Computed values

LAK gives GaZn2 (I4/mmm) (on the lattice of GaAl2) a density of states within about 0.2 eV of the Fermi level of 0.290 states/eV per atom.
GGA-PBEsol gives monoclinic Ta2NbGe3Si3 (C2) a density of states within about 0.2 eV of the Fermi level of 0.370 states/eV per atom.
LAK gives trigonal GaAlNSb (P3m1) a density of states within about 0.2 eV of the Fermi level of 0.331 states/eV per atom.
RPBE predicts that AuInSn3 (Cc) (-1% uniaxial strain along [001]) has a density of states within about 0.2 eV of the Fermi level of 0.394 states/eV per atom.
GGA-PBE gives Na3As-type rubidium arsenide (+1% biaxial strain in the (0001) plane) (remark: doubtful) a density of states within about 0.2 eV of the Fermi level of 0.097 states/eV per atom.
r²SCAN gives tetragonal Cr2Tl (I4/mmm) (+0.5% uniaxial strain along [001]) a density of states within about 0.2 eV of the Fermi level of 0.783 states/eV per atom and a mean Fermi velocity of 3.520 10⁵ m/s.
GGA-PBE predicts that monoclinic PdPtCo2O4 (P2/m) (+2.25% biaxial strain in the (010) plane, other dimensions held) has a density of states within about 0.2 eV of the Fermi level of 0.244 states/eV per atom, an energy relative to the unstrained cell of 17.38 meV/atom and a mean in-plane stress, positive in tension of 11.39 GPa.
WC gives cubic LaTiO3 (Pm-3m) (-2.4% biaxial strain in the (001) plane) a density of states within about 0.2 eV of the Fermi level of 0.370 states/eV per atom and a mean in-plane stress, positive in tension of -10.59 GPa.
AM05 predicts that orthorhombic Ti2TaNbRu4 (Pmmm) has a density of states within about 0.2 eV of the Fermi level of 0.750 states/eV per atom.
GGA-PBE gives orthorhombic MnCoNi2 (Pmmm) (+1.5% uniaxial strain along [010]) a density of states within about 0.2 eV of the Fermi level of 0.934 states/eV per atom, a mean Fermi velocity of 2.683 10⁵ m/s, a spin polarisation near the Fermi level of -21.59 %, a largest spin moment on one atom of 3.165 μB, an energy relative to the unstrained cell of 1.347 meV/atom and a uniaxial stress, positive in tension of 2.350 GPa.
GGA-PBEsol predicts that delafossite PtCoO2 (remark: doubtful) has a density of states within about 0.2 eV of the Fermi level of 0.193 states/eV per atom, a mean Fermi velocity of 5.873 10⁵ m/s, a Drude plasma energy (along c) of 0.225 eV and a resistivity times mean free path, ρλ (along c) of 5406 10⁻¹⁶ Ω m².
LDA+SOC predicts that tetragonal Cu2NF (P-4m2) has a density of states within about 0.2 eV of the Fermi level of 0.322 states/eV per atom and a mean Fermi velocity of 3.563 10⁵ m/s.
r²SCAN gives tetragonal Pb2FeNbO6 (P4/mmm) a density of states within about 0.2 eV of the Fermi level of 0.109 states/eV per atom, a spin polarisation near the Fermi level of -43.00 % and a largest spin moment on one atom of 4.041 μB. As measured, PbFe0.5Nb0.5O3 (alloy, rhombohedral perovskite, R3) has an ordered moment of 0.8 μB (polycrystal, for Fe, 77 K, neutron diffraction).
r²SCAN+SOC gives cubic ThPb3 (Pm-3m) (remark: doubtful) a density of states within about 0.2 eV of the Fermi level of 0.795 states/eV per atom and a mean Fermi velocity of 3.951 10⁵ m/s.
LDA predicts that cubic Sr2CoWO6 (strontium cobalt tungstate) (Fm-3m) has a density of states within about 0.2 eV of the Fermi level of 0.420 states/eV per atom, a spin polarisation near the Fermi level of -97.94 % and a largest spin moment on one atom of 2.522 μB. Measurements on Sr2CoWO6 (P21/c) find an ordered moment of 2.35 μB (powder, for Co, 4 K, neutron diffraction).
GGA-PBEsol gives trigonal CoAg2Al (P3m1) (at 10 GPa) a density of states within about 0.2 eV of the Fermi level of 0.603 states/eV per atom, a mean Fermi velocity of 4.169 10⁵ m/s, a spin polarisation near the Fermi level of -27.38 % and a largest spin moment on one atom of 0.881 μB.